Zn2SnSiAs4 (space group I-4) / r2SCAN / lattice constant a 5.732 Å / lattice constant c 11.36 Å / density 5.137 g/cm³ / mean distance to the nearest neighbour 2.426 Å
AuCl3 (space group P21/c), -1% uniaxial strain along [100] / HSE06+D3 / lattice constant a 6.644 Å / lattice constant b 11.23 Å / lattice constant c 6.671 Å / density 4.455 g/cm³ / mean distance to the nearest neighbour 2.267 Å / shortest distance from Cl to its first shell of neighbours 2.241 Å; vs expt.: AuCl3 (P21/c): a = 6.57, b = 11.04, c = 6.44 Å (X-ray cell quoted from Acta Cryst. 11, on the paper's own axes); unstrained AuCl3 (monoclinic, P21/c): density = 4.7 g/cm³ (298 K)
trigonal Ni4In3Sn2Sb (space group P3m1) / r2SCAN / lattice constant a 4.108 Å / lattice constant c 12.76 Å / density 8.356 g/cm³ / mean distance to the nearest neighbour 2.556 Å / shortest distance from Sb to its first shell of neighbours 2.648 Å / longest distance from Sb to its first shell of neighbours 2.685 Å
monoclinic Pt3Pd4Sn (space group C2/m) / r2SCAN / lattice constant a 8.806 Å / lattice constant b 3.988 Å / lattice constant c 7.945 Å / density 15.07 g/cm³ / mean distance to the nearest neighbour 2.777 Å / β of the conventional cell 116.8 °
TiSnPtSe6 (space group P3m1) / r2SCAN+D3(BJ) / lattice constant a 3.706 Å / lattice constant c 17.59 Å / density 6.631 g/cm³ / mean distance to the nearest neighbour 2.591 Å / shortest distance from Ti to its first shell of neighbours 2.585 Å / longest distance from Ti to its first shell of neighbours 2.587 Å
orthorhombic MgCd2Zn3Te6 (space group Pmm2) / HSE06 / lattice constant a 4.472 Å / lattice constant b 4.474 Å / lattice constant c 19.09 Å / density 5.263 g/cm³ / mean distance to the nearest neighbour 2.722 Å
LaCo2 (space group Fd-3m), spins ferromagnetic / PBEsol / lattice constant a 7.129 Å / density 9.415 g/cm³ / mean distance to the nearest neighbour 2.665 Å; vs expt.: LaCo2 (Fd-3m): a = 7.449 Å
PuAl3 (space group Pm-3m) / PBEsol / lattice constant a 4.208 Å / density 7.245 g/cm³ / mean distance to the nearest neighbour 2.975 Å; vs expt.: a = 4.262 Å (Cu3Au type), density = 6.862 g/cm³ (cubic, form stable above 1483 K, X-ray density)
orthorhombic Gd2Ru4Ge5 (space group Cmcm) / PBE+U / lattice constant a 11.21 Å / lattice constant b 6.771 Å / lattice constant c 11.22 Å
Ca3CuN2O (space group P4/mmm), +1% uniaxial strain along [001] / r2SCAN / lattice constant a 3.484 Å / lattice constant c 8.616 Å / density 3.617 g/cm³ / mean distance to the nearest neighbour 2.134 Å / shortest distance from Ca to its first shell of neighbours 2.356 Å / longest distance from Ca to its first shell of neighbours 2.506 Å
Pd2Pt4Ge3 (space group Amm2), -1% uniaxial strain along [010] / r2SCAN / lattice constant a 3.624 Å / lattice constant b 11.53 Å / lattice constant c 6.609 Å / density 14.57 g/cm³ / mean distance to the nearest neighbour 2.504 Å / shortest distance from Ge to its first shell of neighbours 2.443 Å
MnFeNi2 (space group Pmmm), +1.5% uniaxial strain along [001] / PBEsol (remark: not the ground state) / lattice constant a 2.453 Å / lattice constant b 3.530 Å / lattice constant c 4.986 Å / density 8.777 g/cm³ / mean distance to the nearest neighbour 2.453 Å / shortest distance from Ni to its first shell of neighbours 2.453 Å
YScN2 (space group C2/m), -3% uniaxial strain along [010] / r2SCAN / lattice constant a 5.807 Å / lattice constant b 9.718 Å / lattice constant c 5.790 Å / density 5.226 g/cm³ / mean distance to the nearest neighbour 2.293 Å / shortest distance from Y to its first shell of neighbours 2.320 Å
orthorhombic Pb3STe2 (space group Immm), +1.5% biaxial strain in the (010) plane / HSE06 / lattice constant a 4.524 Å / lattice constant b 6.360 Å / lattice constant c 13.65 Å / density 7.686 g/cm³ / mean distance to the nearest neighbour 3.119 Å / shortest distance from Pb to its first shell of neighbours 3.048 Å
Ta2Co (space group I4/mcm), -1.6% uniaxial strain along [001] / r2SCAN / lattice constant a 6.111 Å / lattice constant c 4.890 Å / density 15.31 g/cm³ / mean distance to the nearest neighbour 2.547 Å / shortest distance from Ta to its first shell of neighbours 2.599 Å / longest distance from Ta to its first shell of neighbours 3.243 Å; vs expt.: unstrained Ta2Co (I4/mcm): a = 6.116, c = 4.969 Å (diffraction)
monoclinic RhMnNi2Se8 (space group C2/m), at 2 GPa / r2SCAN+rVV10 (remark: not the ground state) / lattice constant a 12.41 Å / lattice constant b 7.129 Å / lattice constant c 5.006 Å / density 6.800 g/cm³ / mean distance to the nearest neighbour 2.398 Å / shortest distance from Rh to its first shell of neighbours 2.446 Å
triclinic Hf4TaNbSe6Te6 (space group P1) / rVV10 / lattice constant a 7.606 Å / lattice constant b 7.629 Å / lattice constant c 10.08 Å / density 7.415 g/cm³ / mean distance to the nearest neighbour 2.729 Å
cubic Co7Sn (space group Fm-3m) / PBEsol / lattice constant a 7.154 Å / density 9.636 g/cm³ / mean distance to the nearest neighbour 2.529 Å / shortest distance from Co to its first shell of neighbours 2.529 Å / longest distance from Co to its first shell of neighbours 2.529 Å
tetragonal CrFe5Al2 (space group I4/mmm), +1.2% uniaxial strain along [001] / PBEsol / lattice constant a 3.921 Å / lattice constant c 11.46 Å / density 7.263 g/cm³ / mean distance to the nearest neighbour 2.406 Å / shortest distance from Al to its first shell of neighbours 2.470 Å / longest distance from Al to its first shell of neighbours 2.869 Å
TiWCo9Cu (space group R3m), -0.75% uniaxial strain along [1-100] / PBEsol / lattice constant a 4.997 Å / lattice constant c 18.27 Å / density 10.35 g/cm³ / mean distance to the nearest neighbour 2.459 Å / shortest distance from W to its first shell of neighbours 2.455 Å / longest distance from W to its first shell of neighbours 2.556 Å
AuCuIn2Sn4 (space group P3m1) / r2SCAN / lattice constant a 4.377 Å / lattice constant c 11.93 Å / density 8.099 g/cm³ / mean distance to the nearest neighbour 2.819 Å
monoclinic PtGe6S2Se5 (space group C2/m), at 0.5 GPa / PBEsol / lattice constant a 12.89 Å / lattice constant b 3.809 Å / lattice constant c 11.80 Å / density 6.328 g/cm³ / mean distance to the nearest neighbour 2.558 Å / shortest distance from Ge to its first shell of neighbours 2.556 Å
HfZrSeO5 (space group Pm), -0.5% uniaxial strain along [010] / HSE06+D3 / lattice constant a 4.048 Å / lattice constant b 3.258 Å / lattice constant c 8.162 Å / density 6.643 g/cm³ / mean distance to the nearest neighbour 1.909 Å / shortest distance from Hf to its first shell of neighbours 2.132 Å
tetragonal TiCr5Ge2 (space group P-4m2), at 12 GPa / r2SCAN / lattice constant a 4.548 Å / lattice constant c 4.525 Å / density 8.039 g/cm³ / mean distance to the nearest neighbour 2.307 Å / mean distance from the Cr site to its first shell of neighbours 2.622 Å
tetragonal SnO (stannous oxide) (space group I4/m) / r2SCAN+rVV10 / lattice constant a 10.21 Å / lattice constant c 3.258 Å / density 5.264 g/cm³ / mean distance to the nearest neighbour 2.104 Å; vs expt.: SnO (tetragonal, P4/nmm): density = 6.45 g/cm³ (298 K)
GdIrC2 (space group Pnma) / PBE+U / lattice constant a 6.429 Å / lattice constant b 4.529 Å / lattice constant c 6.946 Å
cubic monocalcium silicate perovskite / HSE06 / lattice constant a 3.570 Å / density 4.240 g/cm³ / mean distance to the nearest neighbour 1.933 Å / shortest distance from O to its first shell of neighbours 1.785 Å / longest distance from O to its first shell of neighbours 1.785 Å; vs expt.: density = 4.258 g/cm³ (cubic perovskite, zero-pressure value from Birch-Murnaghan fit to high-pressure data, diamond-anvil X-ray diffraction)
tetragonal Zr5Te4 (space group I4/m), -0.8% biaxial strain in the (001) plane / r2SCAN / lattice constant a 10.77 Å / lattice constant c 3.905 Å / density 7.082 g/cm³ / mean distance to the nearest neighbour 2.949 Å / shortest distance from Te to its first shell of neighbours 2.933 Å / longest distance from Te to its first shell of neighbours 3.077 Å; vs expt.: unstrained Zr5Te4 (I4/m): a = 10.766, c = 3.842 Å (293 K, diffraction)
orthorhombic Cr6FeCo5 (space group Immm) / PBEsol / lattice constant a 3.965 Å / lattice constant b 5.602 Å / lattice constant c 11.90 Å / density 8.323 g/cm³ / mean distance to the nearest neighbour 2.422 Å
orthorhombic V2RuPt (space group Cmmm) / r2SCAN / lattice constant a 7.171 Å / lattice constant b 7.774 Å / lattice constant c 3.954 Å / density 11.99 g/cm³ / mean distance to the nearest neighbour 2.571 Å
cubic K2LiGaF6 (space group Fm-3m) / PBEsol / lattice constant a 7.942 Å / density 3.565 g/cm³ / mean distance to the nearest neighbour 2.103 Å; vs expt.: a = 7.97 Å (powder X-ray diffraction)
orthorhombic HfZr3Ti4Ge4 (space group Amm2), -1.2% biaxial strain in the (010) plane / r2SCAN / lattice constant a 5.314 Å / lattice constant b 5.426 Å / lattice constant c 14.74 Å / density 7.300 g/cm³ / mean distance to the nearest neighbour 2.702 Å / shortest distance from Hf to its first shell of neighbours 2.745 Å